First-principles data

HSE06 predicts that Al3InSb3As (space group P3m1, #156) ((11-20) biaxial strain, ε = +1%) has a computed Eg^dir of 0.289 eV, a strain energy of 2.440 meV per atom and an avg. in-plane stress (+ = tension) of 1.177 GPa. HSE06 gives In2CuAgTe4 (space group I-42m, #121) a computed Eg^dir of 0.680 eV and a median energy of optical excitations of 4.048 eV. r2SCAN gives In4AlP3As2 (space group I-4m2) (on the lattice of In4AlP3Sb2) a computed Eg^dir of 0.499 eV. HSE06 predicts that AlInPSb (space group Pm) (on the lattice of AlGaPSb) has a computed Eg^dir of 0.856 eV. evGW@r²SCAN gives Na2HPSe4 (space group P1, #1) (fixed Cu2HPSe4 cell) a computed Eg^dir of 3.354 eV. evGW0@r²SCAN gives GeSeTe (space group I212121, #24) a computed Eg^dir of 2.154 eV. TPSS gives β-MoSi2 (space group P6222) (-1.5% uniaxial strain along [11-20]) (remark: doubtful: the gap is so narrow that the bands may be crossed or inverted) a computed Eg^dir of 0.594 eV. rVV10 predicts that C7H3ClN2O2 (space group P-1, #2) ((001) biaxial strain, ε = +1.5%) has a computed Eg^dir of 2.490 eV. rev-vdW-DF2 gives Mo4SeTe7 (space group P3m1) a computed Eg^dir of 0.588 eV. r²SCAN0 gives AuSb3O6 (space group P2/m, #10) a computed Eg^dir of 2.507 eV. SCAN+rVV10 gives a two-dimensional structure of Sn4Se3Te (biaxially strained in plane by +2.25%) a computed Eg^dir of 1.336 eV. optB88-vdW+U gives ZnLiNaTe2 (space group P3m1, #156) ((0001)-plane biaxial strain: +3%, cell clamped out of plane) a computed Eg^dir of 0.789 eV. mTASK predicts that orthorhombic perovskite potassium metaniobate (P = 2.5 GPa) has a computed Eg^dir of 4.021 eV. GW (G0W0 from HSE06) gives Ga2In4P5As (space group P3m1, #156) (under uniaxial strain of +1.5% in the [1-100] direction) a computed Eg^dir of 1.044 eV. MN12-SX gives Ba2Ca2Zn2AsPBi2 (space group Cm, #8) (P = 6 GPa) a computed Eg^dir of 0.900 eV. DD-r²SCANH predicts that trifluorophosphine sulfide (space group Pmn21, #31) (P = 6 GPa) has a computed Eg^dir of 8.426 eV. HSE12 predicts that Au2WS4 (space group I-42m) has a computed Eg^dir of 2.147 eV. PBE0@PBE gives A-lanthanum sesquioxide (under uniaxial strain of +2% in the [11-20] direction) a computed Eg^dir of 6.549 eV. As measured, La2O3 (C-form, Ia-3) has an optical gap of 5.6 eV (film, onset of strong absorption, UV absorption edge). HSE06 predicts that Sn4Si3Ge (space group P3m1, #156) ((0001) biaxial strain, ε = +0.75%) has a computed Eg^dir of 0.670 eV, a strain energy of 1.391 meV per atom and an avg. in-plane stress (+ = tension) of 1.130 GPa. DD-r²SCANH predicts that TlSnSbBr6 (space group P312) (-3.6% biaxial strain in the (0001) plane, other dimensions held) has a computed Eg^dir of 3.068 eV. HSE06+D3(BJ) gives carbon bisulfide (space group Cmce, #64) (P = 1.5 GPa) a computed Eg^dir of 3.468 eV. DD-r²SCANH predicts that 2H delafossite copper aluminum dioxide (+2.4% uniaxial deformation along [11-20], cell otherwise fixed) has a computed Eg^dir of 4.324 eV. HSE06 gives Ga8P7Sb (space group I-42m, #121) ((001)-plane biaxial strain: +1.6%, cell clamped out of plane) a computed Eg^dir of 1.826 eV. HSE06 gives In5P2As3 (space group I-4m2, #119) ((110) biaxial strain, ε = +0.8%) a computed Eg^dir of 0.682 eV, a strain energy of 0.944 meV per atom and an avg. in-plane stress (+ = tension) of 0.722 GPa. In the lab, In5P2As3 (alloy, F-43m) shows a band gap of 0.79 eV (film, 77 K, photoluminescence). HSE06@PBE gives HfZnO3 (space group R-3, #148) (P = 6 GPa) a computed Eg^dir of 6.266 eV. rVV10 predicts that TiMgN2 (space group P3m1, #156) has a computed Eg^dir of 1.783 eV. r²SCAN+D4 predicts that C6Al2Cl10N2S4 (space group P-1) (at 1 GPa) has a computed Eg^dir of 0.923 eV. HSE06 gives AlNbO4 (space group Cmcm) (on the lattice of AlVO4) a computed Eg^dir of 5.100 eV. PBEsol gives InAl7As7Bi (space group Cm, #8) a computed Eg^dir of 0.682 eV. GLLB-SC predicts that selenious anhydride (space group Pmc21, #26) (P = 2 GPa) has a computed Eg^dir of 6.357 eV. HSE06 gives LiCaSeF (space group P4/nmm, #129) (fixed SrLiSeF cell) a computed Eg^dir of 3.836 eV. HSE06+D3(BJ) gives C8H10P2 (space group P21/c, #14) (P = 4 GPa) a computed Eg^dir of 3.992 eV.